DFT results

[r2SCAN+rVV10] Sr₃ON₄ in I4/mmm: mean atomic volume = 15.8 Å³/atom
[r2SCAN+rVV10] AgAlGeSe₄ in I4̄: mean atomic volume = 24.8 Å³/atom
[r2SCAN meta-GGA] CePd₆O₈ in Pm3̄: mean atomic volume = 12.7 Å³/atom
[r2SCAN meta-GGA] TlTiS₂ in P6₃/mmc: mean atomic volume = 21.4 Å³/atom
[r2SCAN meta-GGA] Ti₄Ru₇As₆ in Im3̄m: mean atomic volume = 14.9 Å³/atom
[r2SCAN+rVV10] SrPtH₃ in C2/c: mean atomic volume = 12.8 Å³/atom
[r2SCAN meta-GGA] Sr₂Bi₂O₅ in P2₁/m: mean atomic volume = 19.0 Å³/atom
[r2SCAN meta-GGA] Nb3MoC4 in Cmmm: mean atomic volume = 11.0 Å³/atom
[r2SCAN+rVV10] ordered Mg₀.₅Zn₀.₅As in P2₁/c: mean atomic volume = 20.5 Å³/atom
[r2SCAN meta-GGA] Ba₆Hf₅TiO₁₈ in Cmmm: mean atomic volume = 14.3 Å³/atom
[r2SCAN+U] FeRhO₃ in R3c: mean atomic volume = 10.4 Å³/atom
[r2SCAN meta-GGA] Mg₂Ti₂WN₅ in P6₃/mmc: mean atomic volume = 9.7 Å³/atom
[r2SCAN+rVV10] Sn₃TeSe₂ in Pnma: mean atomic volume = 28.9 Å³/atom
[HSE06 hybrid DFT] La₄Si₃ in I4̄3d: mean atomic volume = 29.0 Å³/atom
[r2SCAN meta-GGA] Ta4O7F5 in C2/m: mean atomic volume = 15.3 Å³/atom
[r2SCAN meta-GGA] CoAsS in Pbca: mean atomic volume = 14.5 Å³/atom; vs expt.: CoAsS (Pca21): volume = 14.51 Å³/atom (diffraction)
[r2SCAN meta-GGA] Cu₃GaS₄ in I4̄2m: mean atomic volume = 17.9 Å³/atom
[r2SCAN meta-GGA] zircon-type tantalum borate: mean atomic volume = 8.8 Å³/atom; vs expt.: volume = 8.82 Å³/atom (diffraction)
[DFT (PBEsol)] Ga in Pnnm: mean atomic volume = 19.0 Å³/atom; vs expt.: Ga (Cmcm): volume = 18.68 Å³/atom (257 K, diffraction)
[r2SCAN meta-GGA] niobium digermanide in I4/mmm: mean atomic volume = 16.3 Å³/atom
[r2SCAN+rVV10] CsCdSb in P6₃/mmc: mean atomic volume = 39.7 Å³/atom
[r2SCAN meta-GGA] TiV₂Pt₆ in Immm: mean atomic volume = 14.8 Å³/atom
[r2SCAN meta-GGA] LiCu₃Ge₂O₆ in C2/m: mean atomic volume = 10.4 Å³/atom
[HSE06+D3] CuHgSeI in Pmma: mean atomic volume = 26.9 Å³/atom